{"compound": "TiHf2NbSi4", "space_group": "Pmmm", "system": "strained +3.6% in shear between [010] and [001]", "method": "DFT-PBE", "density of states within about 0.2 eV of the Fermi energy [states/eV per atom]": 0.520}
{"compound": "La2FeScO6", "space_group": "P4/mmm", "system": "under an applied pressure of 5 GPa", "method": "MACE-MPA-0 (machine-learned potential)", "V/N [Å³ per atom]": 12.5}
{"compound": "B82 Ni2In", "system": "under an applied pressure of 6 GPa", "method": "DFT (r2SCAN)", "remark": "doubtful: the average over energy may be far from the value at the Fermi level itself, and can even change the other way", "density of states within about 0.2 eV of the Fermi energy [states/eV per atom]": 0.623}
{"compound": "ceria (CeO2)", "space_group": "Fm-3m", "system": "+1% uniaxial strain along [110]", "method": "PBE+D3(BJ)", "V/N [Å³ per atom]": 13.5, "expt.": "unstrained CeO2 (Fm-3m): volume = 13.20 Å³/atom (diffraction)"}
{"compound": "ZrWC2", "space_group": "P-6m2", "system": "biaxially strained by -1.2% in the (0001) plane", "method": "DFT (r2SCAN)", "density of states within about 0.2 eV of the Fermi energy [states/eV per atom]": 0.586, "mean Fermi speed [10⁵ m/s]": 3.137, "strain energy per atom [meV per atom]": 6.692, "half-trace of the in-plane stress tensor (compression negative) [GPa]": -7.519}
{"compound": "Zr2TiN3", "space_group": "C2/m", "method": "DFT (r2SCAN)", "theoretical band gap Eg [eV]": 0.00}
{"compound": "ordered ZrGe0.5Si1.5", "space_group": "C2", "method": "DFT (r2SCAN)", "average distance from the Zr site to its 10 nearest neighbors [Å]": 2.860}
{"compound": "orthorhombic lanthanum scandate", "space_group": "Pnma", "method": "hybrid DFT (HSE06)", "theoretical band gap Eg [eV]": 5.89, "expt.": "band gap = 6.0 eV (onset of optical conductivity)"}
{"compound": "ordered ZnSe0.75Te0.25", "space_group": "P3m1", "method": "DFT-PBEsol", "V/N [Å³ per atom]": 23.8}
{"compound": "MgCuO2", "space_group": "I41/amd", "method": "MACE-MPA-0 (machine-learned potential)", "relative energy E_rel (reference: P21/m structure) [meV per atom]": 0.96}
{"compound": "cesium lead bromide (CsPbBr3)", "space_group": "I4/mcm", "method": "RPBE", "remark": "doubtful: it includes the strain energy of another functional's geometry", "relative energy E_rel (reference: Pm-3m structure) [meV per atom]": -7.31}
{"compound": "HfWO5", "space_group": "Pmn21", "system": "-1.5% uniaxial strain along [001]", "method": "DFT (r2SCAN)", "theoretical direct gap Eg,dir [eV]": 1.161}
{"compound": "InGa2As3", "space_group": "I-4m2", "system": "biaxially strained by -1.2% in the (001) plane", "method": "PBE+D3(BJ)", "remark": "without LO-TO splitting", "maximum zone-center phonon frequency (no LO-TO splitting) [1/cm]": 263}
{"compound": "RuFeNiAl", "space_group": "F-43m", "system": "under uniaxial strain of -0.8% in the [111] direction", "method": "MACE-MPA-0 (machine-learned potential)", "V/N [Å³ per atom]": 12.8}
{"compound": "W2Co2CuAl3", "space_group": "Pmmm", "system": "at 12 GPa", "method": "DFT-PBE", "a-axis length [Å]": 3.579, "cell length b [Å]": 3.924, "c-axis lattice parameter [Å]": 7.241, "density [g/cc]": 10.29, "mean NN distance [Å]": 2.528, "minimum first-shell distance around W [Å]": 2.525}
{"compound": "Zr4C3", "space_group": "R-3m", "system": "on the lattice of Nb4C3", "method": "DFT (LDA)", "density of states within about 0.2 eV of the Fermi energy [states/eV per atom]": 0.361}